Simulation summary

DFT (PBEsol) run on CdHgSSe in Ima2 finished: volume = 26.9 Å³/atom
DFT (PBEsol) run on W2Hf2C3 in C2/m finished: density of states within about 0.2 eV of the Fermi level = 0.405 states/eV per atom
rev-vdW-DF2 run on Nb2MoTe6 in C2/m, -0.5% biaxial strain in the (100) plane finished: density of states within about 0.2 eV of the Fermi level = 0.382 states/eV per atom, energy relative to the unstrained cell = 0.480 meV/atom, mean in-plane stress, positive in tension = -0.438 GPa
DFT-LDA run on lithium metaarsenite (LiAsO2) in P4/nmm finished: volume = 10.7 Å³/atom
DFT-LDA run on Ti4CoNiAl5 in Pm finished: density of states within about 0.4 eV of the Fermi level = 0.630 states/eV per atom
DFT (PBEsol) run on Mn4Pd8MgGaBi2 in C2/m finished: longitudinal speed of sound in a polycrystal = 3.909 km/s, transverse speed of sound in a polycrystal = 1.490 km/s, elastic Debye temperature = 200.0 K
r2SCAN meta-GGA run on sphalerite-type cadmium selenide finished: mean electron effective mass = 0.09 m_e; vs experiment: CdSe (F-43m): electron mass = 0.119 m_e (film, doped, 10.5 nm, 4.2 K, cyclotron resonance)
rev-vdW-DF2 run on POCl3 in Pmn21 finished: calculated band gap = 4.35 eV
DFT (PBEsol) run on La2Co4GeSb3 in P-4m2 finished: bulk modulus = 122 GPa
r2SCAN meta-GGA run on Ga3PBi2 in P4/mmm finished: density = 8.068 g/cm³, mean distance to the nearest neighbour = 2.958 Å, lattice constant a = 3.387 Å, lattice constant c = 11.81 Å, mean distance from the Ga site to its first shell of neighbours = 3.182 Å
PET-MAD-S 1.6 (machine-learned potential) run on Pb5Ge2Sn3 in Imm2 finished: formation energy = 0.16 eV/atom
MGGAC run on ordered GeSe0.5Te0.5 in Pmn21 finished: hole mass (harmonic mean over directions) = 0.233 m_e
r²SCAN+rVV10 run on W2AgTe4 in P3m1 finished: calculated band gap = 0.00 eV
r2SCAN meta-GGA run on FeCo9Pt2 in P3m1 finished: lowest optical phonon at the zone centre (negative if imaginary) = -41.82 cm⁻¹
PBEsol+D3 run on BaSrTl2I6 in R3, +4.5% uniaxial strain along [0001] (remark: doubtful: it relaxed to a cell whose proportions differ from the given one's by over 8%) finished: volume = 45.6 Å³/atom
DD-r²SCANH run on Pb2LaTaO6 in R-3 finished: calculated band gap = 4.46 eV
evGW0@r²SCAN run on HfGa2F8 in C2/m finished: calculated band gap = 7.62 eV
PET-MAD-S 1.6 (machine-learned potential) run on Ta5Au in C2/m finished: formation energy = -0.06 eV/atom
rVV10 run on C6H8Al2O4 in P-1, -1% uniaxial strain along [001] finished: lattice constant a = 5.004 Å, lattice constant b = 5.057 Å, lattice constant c = 8.162 Å, density = 1.681 g/cm³, mean distance to the nearest neighbour = 1.156 Å, shortest distance from H to its first shell of neighbours = 0.979 Å
r2SCAN meta-GGA run on TiCoCu in I4mm, +1.6% biaxial strain in the (001) plane finished: net magnetic moment = 0.23 μB/atom
r2SCAN meta-GGA run on delafossite CuInO2 in R-3m, +2.25% shear strain between [0001] and [11-20] (remark: doubtful) finished: hole mass (harmonic mean over directions) = 3.153 m_e
PBEsol+SOC run on Co3CuInSn in P3m1 finished: calculated band gap = 0.00 eV
SevenNet-l3i5 (machine-learned potential) run on Cd3Mg3TeS3Se2 in Cm (remark: without LO-TO splitting) finished: highest zone-center phonon frequency = 313 cm-1
mBEEF run on CsNa2SbSe4 in I-42m finished: calculated smallest direct gap = 2.270 eV
BEEF-vdW run on 1T-platinum disulfide in P-3m1 (remark: doubtful: it relaxed to a cell whose proportions differ from the given one's by over 8%) finished: elastic constant C33 = 13.88 GPa, elastic constant C44 = 4.65 GPa, Poisson's ratio (Hill average) = 0.247
DFT (PBEsol) run on Si5Ge3Sn2 in Cm, +1.5% uniaxial strain along [001] finished: volume = 23.5 Å³/atom
r²SCAN+D4 run on C16H10HgN4O2 in P-1, at 2 GPa finished: calculated band gap = 1.80 eV
rVV10 run on TaPt3Se8 in C2/m, at 2 GPa finished: density of states within about 0.4 eV of the Fermi level = 0.360 states/eV per atom
HSE06+D3(BJ) run on C20H17ClN2O4 in P1, at 1.5 GPa finished: calculated band gap = 3.98 eV
r2SCAN meta-GGA run on Ti7Te in Fm-3m, on the lattice of Zr7Te (remark: doubtful) finished: net magnetic moment = 0.45 μB/atom
MS-PBEl run on ZrTi5C4 in P3m1 finished: density of states within about 0.2 eV of the Fermi level = 0.300 states/eV per atom
Stillinger-Weber (force field) run on CdHgSe2 in P-4m2 finished: elastic constant C44 = 28.28 GPa, Poisson's ratio (Hill average) = 0.298, longitudinal speed of sound in a polycrystal = 3.488 km/s, transverse speed of sound in a polycrystal = 1.869 km/s, elastic Debye temperature = 204.9 K